DFT results

formula  symmetry  case  functional  remark  result  observed
HgAl2S4  Fd-3m  -  PBEsol-1/2  -  PBEsol-1/2 band gap 2.38 eV  -
ErBiCl6  C2  -  r²SCAN+rVV10  -  incompressibility 13 GPa  -
NiAs-type TiSb  -  -  r²SCAN  -  density 6.38 g cm⁻³; energy relative to competing phases -54 meV/atom; E_coh 4.16 eV atom⁻¹; electronic DOS g(E_F) 0.77 per eV per atom  -
Li3AlH6  R-3  temperature: 300  HSE06  -  lattice thermal conductivity along the c axis at 300 K (BTE, HSE06) 6.16 W/m·K  -
U2Co3Ge  P6_3/mmc  -  r²SCAN  -  density 13.80 g cm⁻³; energy relative to competing phases -17 meV/atom; E_coh 5.10 eV atom⁻¹; electronic DOS g(E_F) 0.99 per eV per atom  -
TcNi7  Fm-3m  -  r²SCAN  -  net magnetization 0.81 Bohr magnetons per atom  -
Cd2SnSe4  I-4  -  TASK  -  excess of the minimum direct energy gap over E_g (DFT, TASK functional) 0.00 eV  -
Mo6Fe6C  Fd-3m  -  r²SCAN+DMFT at 600 K with a fixed double counting  -  change in resistivity ρ on lowering the assumed scattering rate from Γ to Γ/10 36 %; DMFT power factor in the paramagnetic state at 600 K 0.0 μW/(cm K²); κ_e(600 K) from paramagnetic DMFT 20.4 W/m·K  -
double perovskite Sr2CuTeO6  -  -  r²SCAN+U  without LO-TO splitting  highest optical phonon frequency at Γ 730 cm⁻¹  highest zone-centre phonon 750.6 cm⁻¹ (polycrystal, 295 K, Raman)
La3Ga5O12  Ia-3d  -  Boltzmann equation in r²SCAN  -  mean relative phonon linewidth at 300 K (BTE, r2SCAN) 1.89 %  -
TiAl2  Cmmm  -  r²SCAN  -  density 3.59 g cm⁻³; energy relative to competing phases -17 meV/atom; E_coh 4.42 eV atom⁻¹; electronic DOS g(E_F) 0.36 per eV per atom  TiAl2 (I41/amd): density 3.512 g/cm³ (X-ray density)
Ca3PbSe4  Pmmm  -  HSEsol  -  volume per atom 26.3 Å³ per atom  -
Ta2Mn  I4/mmm  -  r²SCAN  -  redness minus yellowness (a* − b*) 1.4  -
Ca2TiO4  Pbca  -  HSE06  -  calculated smallest direct band-gap energy E_g,dir 4.02 eV; density 3.69 g cm⁻³; energy relative to competing phases 48 meV/atom  -
YTaCo4B4  P4/mmm  -  the Boltzmann equation for a metal (on r²SCAN's electron-phonon coupling, with PBEsol's spin-orbit correction)  -  r2SCAN electron mean free path at 300 K, including any spin-orbit correction 5.4 nm; ρ_ph(300 K) from r2SCAN with any SOC correction 26.95 μΩ cm; ρ(300 K) for 8 nm × 8 nm wire (r2SCAN, SOC-corrected where applicable) 33.1 μΩ cm; Drude relaxation time at 300 K (r2SCAN, with any spin-orbit correction) 12.2 fs; maximum-to-minimum directional resistivity ratio 1.28; phonon contribution to the resistivity at T = 300 K along the best-conducting axis 23.07 μΩ cm  -
nevskite (BiSe)  P-3m1  -  r²SCAN+rVV10  -  density 7.93 g cm⁻³; energy relative to competing phases 5 meV/atom; E_coh 2.97 eV atom⁻¹; electronic DOS g(E_F) 0.057 per eV per atom  density 8.31 g/cm³ (nevskite)
Hf6In2N  P-3m1  -  r²SCAN  -  enthalpy of formation -0.58 eV atom⁻¹  -
Bi3S4  R-3m  -  r²SCAN, from the optical spectrum  -  free-carrier plasma frequency ω_p 2.88 eV  -
Nb3Se5Br7  P2_1/m  -  HSE06  -  calculated smallest direct band-gap energy E_g,dir 1.97 eV  -
Ca2La2In2N  I4_1/amd  -  HSE06  -  phonon mean-free-path at a normalised accumulated thermal conductivity of 0.5 at 300 K (Peierls–Boltzmann equation, HSE06) 16.7 nm; fractional four-phonon scattering rate Γ_4/Γ_tot of heat-carrying phonons at 300 K from the HSE06 Boltzmann transport equation (BTE) 9.4 %  -
(0001) MgNiGe2O6 surface  R3  -  r²SCAN  -  surface energy γ 1.08 J/m2  -
RuGa2  Fddd  -  r²SCAN  -  electronic part of the relative permittivity at the r²SCAN level 24.88  -
Zn3MnFe8O16  P-4m2  -  r²SCAN+U  -  maximum local magnetic moment 4.01 Bohr magnetons; μ_0M_s 0.00 T; magnetic energy difference ΔE = E_other − E_FM (lowest-energy other order) -64 meV per magnetic atom  -
ZnFeGaO4  Imma  -  r²SCAN  -  density 5.73 g cm⁻³; energy relative to competing phases 26 meV/atom; E_coh 4.70 eV atom⁻¹  -
Rb8SnO6  P6_3cm  -  AMSET (on r²SCAN's bands)  -  electron mobility in the photodiode 21.5 cm²/Vs; hole mobility in the photodiode 0.1 cm²/Vs  -
Zr6CN5  C2/m  -  r²SCAN  -  density 7.12 g cm⁻³; energy relative to competing phases 1 meV/atom; E_coh 7.29 eV atom⁻¹; electronic DOS g(E_F) 0.27 per eV per atom  -
Cs3MnH5  I4/mcm  -  r²SCAN  -  modulus of rigidity 8 GPa; tensile modulus 21 GPa  -
K4BeAs2  R-3m  -  r²SCAN+rVV10  -  volume per atom 33.7 Å³ per atom  volume 34.33 Å³/atom (diffraction)
pyrochlore Y2Mn2O7  -  -  r²SCAN+U  -  phonon mean free path at 50% cumulative lattice thermal conductivity at 300 K (BTE, r2SCAN+U) 43.5 nm; Γ_4ph/Γ_total of heat-carrying phonons at 300 K (r2SCAN+U, BTE) 15.0 %  -
C15 ZrW2  -  -  Ziman's formula (on r²SCAN's electron-phonon coupling, with PBEsol's spin-orbit correction)  -  d ln ρ_e-ph/dT at T = 300 K (r2SCAN, SOC-corrected where applicable) 0.364 % per K  -
NdCu3Fe4O12  Im-3  -  r²SCAN  -  density 6.35 g cm⁻³; energy relative to competing phases -8 meV/atom; electronic DOS g(E_F) 0.16 per eV per atom  -
MnFe4B2P  I4/mcm  -  r²SCAN  -  net magnetization 1.40 Bohr magnetons per atom  MnFe4B2P (alloy, tetragonal Cr5B3 type, I4/mcm): saturation moment per atom 0.9387 μB (5 K, SQUID magnetometry)